Q: What does r²SCAN give for Mo1 N1 Ta1 in P4/nmm, #129?
A: The heat of formation is -0.89 eV atom⁻¹.

Task: estimate the r²SCAN result for Ni2 Pt2 Rh1 in P4mm, #99 (remark: the magnetic order is undecided).
Answer: net magnetization 0.00 Bohr magnetons per atom

Task: estimate the r²SCAN result for C4 Cu1 Nd2 Ni1 in Pmm2, #25.
Answer: ρ 7.05 g/cm^3, E_hull (compound itself excluded from the hull) 70 meV per atom and N(EF) 0.38 per eV per atom

Task: estimate the r²SCAN result for the (100) face of Ni2 Sb1 Te2 in Amm2, #38.
Answer: adsorption energy E_ads of C at the r2SCAN level 4.49 eV, r²SCAN adsorption energy of CH₃ 0.65 eV and E_ads(C) − E_ads(CH₃) (r²SCAN) 3.84 eV

Task: estimate the HSE06 result for indium tellurate in P321, #150.
Answer: calculated minimum vertical gap between the valence and conduction bands 3.17 eV

Task: estimate the r²SCAN result for the (10-11) face of Ba2 Pt2 Sr1 in R-3, #148.
Answer: specific surface energy 0.43 J/m^2

Task: estimate the r²SCAN result for the (111) face of Ca1 Ge1 La1 Pt1 in Amm2, #38.
Answer: specific surface energy 0.82 J/m^2

Task: estimate the r²SCAN result for Ca1 Pd3 in I4/mmm, #139.
Answer: average volume per atom 17.1 Å³/atom

Task: estimate the PBE saddle and defect formation energies result for polycrystalline Al containing 0.3% Y (grain size 200 nm, Σ5(310) boundaries).
Answer: host diffusion activation energy QGB in the covered boundary 1.05 eV

Task: estimate the PBE result for rock-salt LuSe in Fm-3m.
Answer: net magnetization 0.00 Bohr magnetons per atom

Task: estimate the r2SCAN+rVV10 result for the (111) face of Hf2 Pd1 Re1 in Fm-3m, #225.
Answer: WF 3.83 eV

Q: What does r²SCAN give for the (110) face of Er1 Pt1 in Cmcm, #63?
A: The WF is 2.60 eV.

Q: What does HSE06 defect energies in mass action give for Nb-doped WSe₂ (10^20.6 cm⁻³) grown at 1100 °C with an anion share of 0.66 (remark: in holes, at the solubility limit)?
A: The base-10 logarithm of the doping limit per cm³ is 21.03.

As measured, YN (Fm-3m) has a density of 5.89 g/cm³ (X-ray density) and a cohesive energy of 1197 kJ/mol (heats of formation).
Q: What does r2SCAN+rVV10 give for rock-salt yttrium mononitride in Fm-3m, #225?
A: The ρ is 5.87 g/cm^3, the E_hull (compound itself excluded from the hull) is -345 meV per atom and the crystal binding energy relative to isolated atoms is 6.61 eV atom⁻¹.

Q: What does r2SCAN give for arsenic-doped ZnTe containing 1 mol% CdTe, with a dopant concentration of 10^17.5 cm⁻³, grown at 950 °C and anion share 0.5?
A: The log₁₀ of the valence-band hole concentration in cm⁻³ is 18.45 and the dopant supersaturation is -1.04 eV.

Q: What does RPBE give for the (0001) surface of YPt6B2 in R-3m?
A: The ΔE_C (RPBE) is 3.62 eV, the CH₃ adsorption energy (RPBE) is 0.70 eV and the DFT-RPBE adsorption energy of atomic carbon minus that of CH₃ is 2.92 eV.

Task: estimate the r2SCAN+rVV10 result for the (110) face of Sb1 Ta3 in Pm-3n, #223.
Answer: specific surface energy 2.39 J/m^2

Q: What does r2SCAN+U give for Ba2 Fe1 Mn1 O6 in Amm2, #38?
A: The heat of formation is -2.33 eV atom⁻¹.

Measurements on Cs3 Cu2 I5 (Pnma) find an optical gap of 4.1 eV (300 K, lowest peak of the photoluminescence excitation spectrum).
Task: estimate the HSE06 result for Cs3 Cu2 I5 in Pnma, #62.
Answer: calculated VBM–CBM gap 3.85 eV

Task: estimate the RPBE result for the (110) face of Ag1 Pd1 Zr1 in I4mm, #107.
Answer: ΔE_H (RPBE) -0.27 eV

Experiment gives Na1 O2 Sc1 (R-3m) a volume of 11.77 Å³/atom (diffraction).
Task: estimate the r²SCAN result for Na1 O2 Sc1 in I4₁/amd, #141.
Answer: average volume per atom 11.3 Å³/atom

Task: estimate the PBE (216 sites) and PyCCE result for the negatively charged NV center in diamond at a strain of (+0.6%, +0.6%, 0%) and a ¹³C abundance of 3%.
Answer: isotropic ¹³C hyperfine coupling constant A_iso at C1 116 MHz, nuclear memory count per defect centre 1.06 and T2* 0.489 µs

Q: What does r²SCAN give for Fe1 Ru2 Si1 in Fm-3m, #225?
A: The heat of formation is -0.46 eV atom⁻¹.

Task: estimate the RPBE result for the (120) face of Pb1 Pt1 Ru1 Th2 in Pmc2₁, #26 (remark: on (120), nearest to Ru and Th).
Answer: RPBE energy barrier for dissociative chemisorption of N₂(g) 1.15 eV, activation barrier Ea for N₂(ads) dissociation calculated with the RPBE functional 1.59 eV, RPBE transition-state energy for N₂ dissociation 1.15 eV and DFT-RPBE energy of side-by-side N₂ dissociation products 0.23 eV